First-principles data

We ran HSE06 hybrid DFT on RuTa2O6 in P42/mnm and found that its theoretical direct gap Eg^dir is 2.30 eV.
When a (01-18)-oriented CdAs2Cl2 surface in R-3m is calculated with r2SCAN+rVV10, the E_surf is 0.50 J/m².
We ran HSE06 hybrid DFT on ZnIn4Se5 in P-3m1 and found that its theoretical direct gap Eg^dir is 1.39 eV and its theoretical E_gap with SO coupling is 1.35 eV.
When Sc3Ru3GeSi2 in P-62m (element: Ge) is calculated with r2SCAN, harmonic, the r2SCAN rms vibrational amplitude of Ge per Cartesian direction at 298 K is 0.065 Å.
We ran r2SCAN+U on Cs4KBaNi6O12 in P-1 and found that its largest atomic magnetic moment is 1.58 μ_B, its μ_0M_s is 0.00 T and its energy by which FM order is favored over the best competing order is -16.1 meV per magnetic atom.
When V2O5 in P4/n is calculated with r2SCAN meta-GGA, the highest zone-centre vibrational wavenumber excluding the longitudinal-optical (LO) shift is 1032 cm^-1, the Raman shift of the strongest line from 120 to 400 cm⁻¹ is 353 cm^-1, the Raman efficiency of the most intense line between 120 and 400 cm⁻¹ is 1104.3 10⁻⁹ per cm and steradian, the Raman area ratio A_peak/A_total (strongest peak within 120–400 cm⁻¹ over full spectrum) is 14 % and the combined scattering efficiency of all Raman peaks from 120 to 400 cm⁻¹ (longitudinal optical phonons omitted) is 2285.9 10⁻⁹ per cm and steradian. As measured, V2O5 (Pmmn) has a highest zone-centre phonon of 992 cm⁻¹ (Raman spectroscopy).
We ran Boltzmann transport at a constant relaxation time (r2SCAN's bands fitted to HSE06's, with spin-orbit coupling) on Cu2O in Fd-3m (temperature: 600, bands: hse06, doping: 21) and found that its CRTA Seebeck coefficient α at a p-type doping level of 10²¹ cm⁻³ and 600 K is 139 μV K⁻¹, its hole transport effective mass at 600 K and a carrier density of 10²¹ cm⁻³ is 1.73 mₑ, its complexity factor Nv*K* for p-type doping of 10²¹ carriers/cm³ at 600 K is 2.0, its power factor S²σ at optimal hole doping at 600 K for a relaxation time of 10 fs is 31.3 μW/(cm K²), its peak thermoelectric power factor (PF) for holes along the most favourable axis at 600 K with a constant relaxation time of 10 fs is 31.3 μW/(cm K²) and its thermoelectric power factor (PF) anisotropy ratio, best/worst axis, with hole doping optimised for the best axis (T = 600 K) is 1.0.
We ran r2SCAN+rVV10, for the best-conducting or the mean polarisation on MgHf3S6 in C2/m (wavelength: 633, thickness: 10) and found that its lowest plasmon energy for the electric field along the most conductive direction or averaged over directions is 1.68 eV.
We ran r2SCAN meta-GGA on LaRhSn in P-62m and found that its enthalpy of formation is -0.94 eV per atom.
When C14 Laves phase ThTc2 (no spin) is calculated with r2SCAN meta-GGA, the mean atomic volume is 19.3 A^3/atom.
When MnGe3O8 in Cmmm (temperature: 300) is calculated with Boltzmann equation in r2SCAN, the r2SCAN Boltzmann-equation mean phonon linewidth relative to frequency at room temperature is 0.83 % and the fraction of the phonon thermal conductivity carried by interband tunneling at room temperature (r2SCAN BTE) is 1.31 %.
We ran r2SCAN+U on Mg3Ni4O8 in R-3m (temperature: 300) and found that its four-phonon contribution to the total scattering rate of heat-carrying phonons at room temperature (BTE, r2SCAN+U) is 3.0 % and its phonon mean free path at 50% cumulative lattice thermal conductivity at room temperature (BTE, r2SCAN+U) is 59.8 nm.
We ran r2SCAN meta-GGA on Ti4MoN2 in I4/mmm and found that its ρ is 5.99 g/cm3, its energy relative to competing phases is 65 meV/atom, its E_coh is 6.04 eV per atom and its Fermi-level density of states is 0.73 per eV per atom.
We ran r2SCAN meta-GGA on ZrBeC in P6_3/mmc (spin-orbit: if heavy) and found that its r2SCAN resistivity of a square wire of width 8 nm at room temperature, including any spin-orbit correction is 29.2 μΩ-cm.
When a (100)-oriented ordered In0.8Ga0.2N surface in Pna2_1 is calculated with r2SCAN+rVV10, the E_surf is 1.69 J/m².
When a (201)-oriented Ga3OCl5 surface in P-1 is calculated with r2SCAN+rVV10 (remark: perhaps lowered by a distortion), the E_surf is 0.12 J/m².
When YSi3O in P-3m1 (temperature: 300) is calculated with r2SCAN meta-GGA, the max. principal κL (300 K, BTE, r2SCAN) is 20.32 W/mK, the κL (avg., isotopically pure, 300 K, r2SCAN-BTE) is 15.59 W/mK, the four-phonon (4ph) share of scattering among the phonons responsible for heat transport at room temperature from the Peierls–Boltzmann equation in r2SCAN is 4.4 %, the κ-weighted median phonon MFP (r2SCAN, BTE, 300 K) is 37.3 nm, the phononic thermal conductivity κph parallel to the crystallographic a axis at room temperature from the BTE at the r2SCAN level is 20.32 W/mK and the component of the lattice thermal conductivity tensor along b at room temperature (DFT-r2SCAN, BTE) is 20.32 W/mK.
When NaF in Pm-3m is calculated with r2SCAN, harmonic, the minimum optical phonon frequency at q = 0 (r2SCAN, imaginary given as negative) is 189 cm^-1, the r2SCAN wavenumber of the highest optical mode at Γ excluding the non-analytical term is 189 cm^-1, the lowest r2SCAN vibrational frequency among modes that double the unit cell (negative for an imaginary mode) is 62 cm^-1, the r2SCAN most negative phonon frequency (0 if no imaginary modes) is 0 cm^-1, the ω_max (r2SCAN) is 398 cm^-1 and the r²SCAN mean phonon frequency is 210 cm^-1. Measurements on NaF (Fm-3m) find a highest zone-centre phonon of 250.5 cm⁻¹.
We ran r2SCAN, static, by perturbation theory on Sb(BO3)(TeO3) in P2_1 and found that its maximum static SHG coefficient for parallel polarizations is 8.81 pm/V and its powder-averaged static SHG coefficient is 5.71 pm/V.
We ran r2SCAN meta-GGA on Y4Mg3In14Sn3N24 in P3 and found that its ρ is 6.28 g/cm3, its energy relative to competing phases is 81 meV/atom, its E_coh is 4.18 eV per atom and its Fermi-level density of states is 0.03 per eV per atom.
We ran TASK on alpha-AgGaO2 in R-3m and found that its theoretical TASK band gap indirectness (E_dir − Eg) is 1.24 eV.
We ran r2SCAN meta-GGA on Na2LiMgB6C6 in R3 and found that its net spin moment is 0.00 μ_B/atom.
We ran r2SCAN meta-GGA on Fe4CoGa2 in R-3m and found that its mean atomic volume is 12.1 A^3/atom.
We ran HSE06 hybrid DFT on LuCoH3 in Cmcm and found that its theoretical direct gap Eg^dir is 1.00 eV.
We ran r2SCAN+U on Cu2PdO4 in I41/a and found that its mean atomic volume is 13.2 A^3/atom.
We ran r2SCAN meta-GGA on VCrGa2 in Fm-3m and found that its ρ is 6.90 g/cm3, its E_coh is 3.64 eV per atom and its Fermi-level density of states is 0.385 per eV per atom.
We ran r2SCAN+rVV10 on ordered In0.5Ga0.5P in Pmc2_1 and found that its enthalpy of formation is -0.41 eV per atom.
When K6Ta3Nb3O12(BO3)4 in Pm is calculated with HSE06 hybrid DFT, the theoretical direct gap Eg^dir is 3.94 eV and the theoretical E_gap with SO coupling is 3.77 eV.
We ran r2SCAN meta-GGA on Cu3Ge5P6 in I-43m and found that its ρ is 4.92 g/cm3, its energy relative to competing phases is 93 meV/atom and its E_coh is 3.70 eV per atom.
When As2Se3 in C2/m is calculated with r2SCAN+rVV10, the net spin moment is 0.00 μ_B/atom.
When the (13-2) surface of Ag2Ge2Sb2Se5S in Pc is calculated with r2SCAN meta-GGA, the E_surf is 0.29 J/m².
We ran r2SCAN meta-GGA on Ca2B5C7 in Pmm2 and found that its mean atomic volume is 11.6 A^3/atom.